formula & symmetry & system & theory & result & lab value \\
\hline
Ba2AgSi3 & Fddd & - & r²SCAN & volume 26.7 Å³ per atom & volume 26.30 Å³/atom (diffraction) \\
RuVO2F6 & P1 & - & r²SCAN+rVV10 & volume 12.1 Å³ per atom & - \\
silver gold scandium oxide AgAu$_{3}$Sc$_{4}$O$_{8}$ & No. 194 & (10$\bar{1}$0) face & r²SCAN & surface energy 0.90 J/m² & - \\
Sm5Pt2Sb & I4/mcm & (102) surface & r²SCAN & surface energy 1.01 J/m² & - \\